Compound, Space group, System, lab value, Theory, Remark, Result
CoLaO₆Po, No. 149, +4.5% biaxial strain in the (0001) plane, -, r2SCAN meta-GGA, doubtful, mean electronic relative permittivity 6.801; long-wavelength refractive index (mean over directions) 2.608
Br₃Cl₂ILi₆, No. 1, -, -, r2SCAN meta-GGA, -, mean electronic relative permittivity 2.671; long-wavelength refractive index (mean over directions) 1.634
Br₆InLiNa₂, No. 146, -, -, r2SCAN+D3(BJ)-ATM, -, mean electronic relative permittivity 3.065; long-wavelength refractive index (mean over directions) 1.751; birefringence (extraordinary less ordinary index) -0.074
Cu₂S₃Si, No. 36, "+2.25% biaxial strain in the (010) plane, other dimensions held", -, r2SCAN+D3(BJ), -, mean electronic relative permittivity 7.843; long-wavelength refractive index (mean over directions) 2.800
Cd₃LiO₄Tl, No. 8, -, -, r2SCAN+D4, -, mean electronic relative permittivity 5.715; long-wavelength refractive index (mean over directions) 2.391
defect stannite zinc indium selenide, No. 121, -, "ZnIn2Se4 (I-4): electronic permittivity 6.84 (film, nanostructure, transmittance and reflectance)", r2SCAN+D3(BJ)-ATM, -, mean electronic relative permittivity 6.815; long-wavelength refractive index (mean over directions) 2.611
AsIZn₂, No. 122, -, -, r2SCAN+D3(BJ), -, mean electronic relative permittivity 7.013; long-wavelength refractive index (mean over directions) 2.648
orthorhombic barium silicide, No. 62, -2% uniaxial strain along [010], -, r2SCAN meta-GGA, doubtful, mean electronic relative permittivity 10.34; long-wavelength refractive index (mean over directions) 3.216
InGaS2, Ima2, -, -, DFT (PBEsol), doubtful, mean electronic relative permittivity 10.29; long-wavelength refractive index (mean over directions) 3.208
Al₂PoS₄, No. 87, -, -, DFT (PBEsol), -, mean electronic relative permittivity 7.078; long-wavelength refractive index (mean over directions) 2.660; birefringence (extraordinary less ordinary index) -0.477
AgS₈Sc₅, No. 216, -, -, DFT (PBEsol), doubtful, mean electronic relative permittivity 7.788; mean lattice thermal conductivity at 300 K 2.697 W/(m K); mean lattice thermal conductivity at 300 K with a single isotope of each element 2.701 W/(m K); long-wavelength refractive index (mean over directions) 2.791
AsAu₂PS₈, No. 5, -, -, DFT (PBEsol), doubtful, mean electronic relative permittivity 9.237; long-wavelength refractive index (mean over directions) 3.039
Na2In2OSe3, C2, -, -, HLE16, -, mean electronic relative permittivity 4.005; long-wavelength refractive index (mean over directions) 2.001
Mg₂O₄Zr, No. 55, -, -, r2SCAN meta-GGA, -, mean electronic relative permittivity 3.561; long-wavelength refractive index (mean over directions) 1.887
Ga₂SSe₂, No. 109, -, -, DFT (PBEsol), -, mean electronic relative permittivity 5.809; long-wavelength refractive index (mean over directions) 2.410; birefringence (extraordinary less ordinary index) -0.075
monoclinic hafnium dioxide, -, -, "HfO2 (monoclinic, P21/c): refractive index 2.01 (film, at 550 nm, spectroscopic ellipsometry); HfO2 (phase not stated): electronic permittivity 4 (from refractive index squared)", r2SCAN+D3(BJ), -, mean electronic relative permittivity 4.541; long-wavelength refractive index (mean over directions) 2.131